monoclinic chromium(II) fluoride in P21/c, -1.2% equibiaxial strain in (100) | r2SCAN+rVV10 | theoretical band gap 1.5 eV
LiCr2O4 in Fd-3m, on the lattice of LiMo2O4 | GGA-PBEsol | average distance from each atom to its closest neighbor 1.964 Å | mean distance d_avg of the 6 nearest atoms from the Cr site 1.958 Å
HfNb5N6 in P-6m2 | MACE-MPA-0 (machine-learned potential) | V/N 11 Å^3/atom
hexagonal Hf3Ir in P63/mmc, pressure: 5 GPa | GGA-PBE | V/N 19 Å^3/atom
NaLaZr2O6 in Pmm2 | GGA-PBEsol | theoretical band gap 3.4 eV
gamma-indium monoselenide in R3m | r2SCAN+D4 | V/N 30 Å^3/atom
rhombohedral ordered ZnS0.5Se0.5 in R-3m | rev-vdW-DF2 | electronic DOS in a window of about ±0.2 eV centered on the Fermi energy 0.211 states/eV per atom
tetragonal Pb2SrF6 in I4/mmm | r2SCAN+rVV10 | E_form -3.0 eV atom⁻¹
MnSnO3 in R3c, at 2.5 GPa | GGA-PBEsol | max. atomic spin moment m_s 4.401 Bohr magnetons
cubic BaFeO3 | GGA-PBEsol | V/N 12 Å^3/atom [expt.: BaFeO3 (R3m): volume = 13.08 Å³/atom (293 K, diffraction)]
monoclinic W3MnCo4P4 in Pm, +0.8% equibiaxial strain in (010) | GGA-PBEsol (remark: doubtful) | mean in-plane stress σ_∥ (positive = tensile) 2.291 GPa
tetragonal Ba2SO in P4/mmm | HSE06@PBE | theoretical smallest direct gap 3.033 eV